First-principles data

[PBEsol] ZrNb5 (P2/m), +1.5% uniaxial strain along [010], other dimensions held: near-Fermi-level density of states (DOS, window half-width ≈ 0.2 eV) = 1.530 states/eV per atom
[SevenNet-l3i5 (machine-learned potential)] matlockite PbFCl, (001) plane strained biaxially by -1.5%: elastic strain energy = 1.713 meV atom⁻¹, mean in-plane stress (negative in compression) = -0.877 GPa
[LDA] cubic CsCaBr3 (remark: doubtful): direction-averaged hole mass mh (harmonic mean) = 1.157 m_0
[MACE-MPA-0 (machine-learned potential)] KBaSnNbO6 (F-43m, no. 216): enthalpy of formation = -2.5 eV per atom
[PET-OMat-S (machine-learned potential)] Al3P2As (P3m1) (remark: without LO-TO splitting): highest Γ-point phonon frequency = 427 cm-1
[PBEsol] ordered GaP0.5Sb0.5 (P4/mmm, no. 123), constrained to the In2PSb lattice: near-Fermi-level density of states (DOS, window half-width ≈ 0.2 eV) = 0.669 states/eV per atom, ⟨vF⟩ = 7.155 10⁵ m/s
[PBE] AlGa2N3 (P-3m1) (remark: doubtful): direction-averaged hole mass mh (harmonic mean) = 0.734 m_0
[PBE+D3(BJ)] CuIn (P4/mmm), started as Cmmm (remark: doubtful): ⟨vF⟩ = 10.64 10⁵ m/s
[PBE+U] Lu2MnNiO6 (P21/c): mean atomic volume = 11 Å³ per atom
[PBE+D3] BaS2 (I4/mmm, no. 139): mean atomic volume = 29 Å³ per atom; vs measured: BaS2 (C2/c): volume 29.04 Å³/atom (diffraction)
[PBE] cubic BaTiO3 (Pm-3m), +2.4% biaxial strain in the (001) plane: elastic strain energy = 13.36 meV atom⁻¹, mean in-plane stress (negative in compression) = 6.558 GPa
[PBE] LiCoF4 (P21/c, no. 14), -3% uniaxial deformation along [100] (remark: not the ground state): mean atomic volume = 11 Å³ per atom; vs measured: unstrained LiCoF4 (P21/c): volume 10.65 Å³/atom (diffraction)
[r2SCAN] Al3B5N8 (Pmm2, no. 25) (remark: doubtful: it includes the strain energy of another functional's geometry): enthalpy of formation = -1.0 eV per atom
[PW91] Al6As5Sb (P3m1, no. 156), (0001) plane strained biaxially by +0.5%: theoretical band gap = 0.6 eV
[r2SCAN] Nb3MoO6 (R3, no. 146), (0001) plane strained biaxially by +1%, remaining dimensions unchanged: near-Fermi-level density of states (DOS, window half-width ≈ 0.2 eV) = 0.669 states/eV per atom, elastic strain energy = 3.245 meV atom⁻¹, mean in-plane stress (negative in compression) = 4.834 GPa
[WC] Sc2BiAlO6 (R3, no. 146), -1% uniaxial deformation along [0001]: theoretical minimum direct energy gap = 2.423 eV
[r2SCAN+rVV10] Lu2Pb2O7 (C2/m) (remark: doubtful): direction-averaged hole mass mh (harmonic mean) = 3.425 m_0
[r2SCAN] ilmenite-type MnGeO3 (R-3, no. 148), 15 GPa: net magnetization = 0.0 μB/atom
[HSE06] Ca2Pb (Fm-3m, no. 225): theoretical minimum direct energy gap = 1.171 eV; vs measured: Ca2Pb (Pnma): band gap 0.46 eV (temperature dependence of resistivity)
[PBE0@PBE] ZnCdSn2O6 (Cm, no. 8): theoretical minimum direct energy gap = 3.264 eV
[PBE] TiNb2TaC4 (P2/m, no. 10): mean atomic volume = 11 Å³ per atom
[PBE] VCrC (P21212): a = 4.427 angstrom, b = 4.945 angstrom, lattice parameter c = 5.665 angstrom
[r2SCAN] Ba2OsAlSe6 (Fm-3m): enthalpy of formation = -0.9 eV per atom
[PBE] Zn2AgAl (F-43m, no. 216): enthalpy of formation = 0.1 eV per atom
[HSE03] ordered Ge0.5Si0.5O2 (Cmmm, no. 65), constrained to the SnSiO4 lattice: theoretical band gap = 2.7 eV
[MACE-MPA-0 (machine-learned potential)] LiMgPtSn (F-43m, no. 216): compression modulus = 84 GPa
[GFN1-xTB (tight binding)] Ge5Si (Imm2, no. 44) (remark: doubtful: the gap is so narrow that the bands may be inverted): direction-averaged hole mass mh (harmonic mean) = 0.063 m_0
[PET-OMat-S (machine-learned potential)] CoNi4Cu5 (P-6m2, no. 187), (0001) plane strained biaxially by +1.5%: elastic strain energy = 5.466 meV atom⁻¹, mean in-plane stress (negative in compression) = 4.940 GPa
[r2SCAN+D3(BJ)] SnF4 (I4/mmm, no. 139), (001) plane strained biaxially by +0.8%: effective mass of electrons = 0.57 m_0
[r2SCAN+SOC] LaTiAl4 (P6/mmm, no. 191), +4.5% uniaxial deformation along [11-20]: theoretical band gap = 0.0 eV
[LDA] ilmenite CdSnO3 (R-3, no. 148), +2.4% uniaxial deformation along [0001] (remark: doubtful): direction-averaged hole mass mh (harmonic mean) = 2.313 m_0
[SevenNet-l3i5 (machine-learned potential)] CoPt3Cu3 (Imm2, no. 44) (remark: without LO-TO splitting): highest Γ-point phonon frequency = 240 cm-1